HfTiSi (space group P4/nmm) (uniaxial strain ε = +2.4% along [110]) was studied in r²SCAN+SOC, where its density of states within about 0.2 eV of the Fermi level equals 0.770 states/eV per atom, its energy relative to the unstrained cell equals 6.313 meV/atom and its uniaxial stress, positive in tension equals 5.053 GPa.
Within PBEsol, YAgSi (space group P-6m2) is found to have a formation energy of -0.60 eV/atom.
MgZn5O6 (space group P3m1) was studied in HSE06, where its theoretical smallest direct gap equals 2.748 eV.
Within PBEsol, In4Sb3N (space group P-43m) is found to have a formation energy of 0.14 eV/atom.
Lu2SSe2 (space group Immm) was studied in PBEsol (remark: without LO-TO splitting), where its highest zone-center phonon equals 275 cm-1.
Within optB86b-vdW, CrB-type NbB (space group Cmcm) ((010) biaxial strain, ε = +1.5%) is found to have a volume of 11.7 Å³/atom. Measurements on unstrained NbB (Cmcm) find a volume of 11.39 Å³/atom (diffraction).
Within r²SCAN+D3(BJ), Zr2SSeTe2 (space group P3m1) is found to have a lattice constant a of 3.854 Å, a lattice constant c of 12.84 Å, a density of 5.518 g/cm³, a mean distance to the nearest neighbour of 2.717 Å, a shortest distance from Zr to its first shell of neighbours of 2.563 Å and a longest distance from Zr to its first shell of neighbours of 2.906 Å.
MgCd2SSe2 (space group P3m1) was studied in PET-OMat-S (machine-learned potential), where its shear modulus (Hill average) equals 32.52 GPa, its Young's modulus (Hill average) equals 83.32 GPa, its elastic constant C11 equals 108.5 GPa, its elastic constant C12 equals 41.69 GPa, its elastic constant C13 equals 40.86 GPa and its elastic constant C33 equals 107.1 GPa.
Within PBEsol, CaRu2SiP (space group I4mm) is found to have a bulk modulus of 136 GPa.
LaAlF6 (space group R-3) was studied in AM05 (remark: without LO-TO splitting), where its highest zone-center phonon equals 632 cm-1.
Within HSE06, AuInS2 (space group R-3m) (+2% strain along the [0001] axis, no transverse cell relaxation) is found to have a theoretical band gap of 1.61 eV.
Within PBEsol, CoNiSi2 (space group P4mm) is found to have a formation energy of -0.55 eV/atom.
Within PBEsol, Au2Al2Se3S (space group P1) is found to have a volume of 20.7 Å³/atom.
Mg3Pt6CoNi2 (space group C2/m) was studied in PBEsol, where its lattice constant a equals 7.880 Å, its lattice constant b equals 7.175 Å, its lattice constant c equals 6.214 Å, its density equals 14.13 g/cm³, its mean distance to the nearest neighbour equals 2.648 Å and its β of the conventional cell equals 108.2 °.
CaZn3Ga (space group I4mm) was studied in r²SCAN+SOC, where its density of states within about 0.2 eV of the Fermi level equals 0.369 states/eV per atom.
Within r²SCAN, In3Al3P5Bi (space group Cm) is found to have a mean distance from Al to its 4 nearest neighbours of 2.473 Å.
Within OFR2, Ti2TaMo3 (space group Cmmm) (+1% uniaxial strain along [100]) is found to have a theoretical band gap of 0.00 eV.
Within LDA, Heusler TiCu2Al (uniaxial strain ε = +1.5% along [110]) is found to have a density of states within about 0.2 eV of the Fermi level of 0.409 states/eV per atom, a mean Fermi velocity of 5.083 10⁵ m/s, an energy relative to the unstrained cell of 1.572 meV/atom and a uniaxial stress, positive in tension of 2.680 GPa.
Within HLE16, SrSiP2 (space group I-42d) is found to have a hole mass (harmonic mean over directions) of 0.533 m_e.
Within r²SCAN+rVV10, ScNi5Al4 (space group P4/mmm) is found to have a volume of 12.4 Å³/atom.
Within optB88-vdW, La2SeF2Cl2 (space group R-3m) is found to have a hole mass (harmonic mean over directions) of 0.984 m_e.
PtPdGe4 (space group P4/mmm) was studied in PET-OMAD-S (machine-learned potential), where its bulk modulus equals 116 GPa.
ScNi4Pb (space group Cmmm) was studied in r²SCAN (remark: without LO-TO splitting), where its highest zone-center phonon equals 327 cm-1.
Within PET-OMat-S+D3(BJ) (machine-learned potential), rutile GeO2 (space group P42/mnm) (applied [001]–[110] shear of +2.25%) is found to have a lowest optical phonon at the zone centre (negative if imaginary) of 111.0 cm⁻¹.